Calculated properties

When unstrained PbTe0.5Se0.5 (alloy, Fm-3m) is measured, the band gap is 0.3 eV (300 K, optical gap). Calculations on ordered PbTe₀.₅Se₀.₅ (space group Pmc2₁) (fixed Sn₂TeSe cell) with HSE (remark: doubtful: the step to a band edge, which was taken from another method's bands, may not hold here) yield a computed energy gap of 0.4 eV.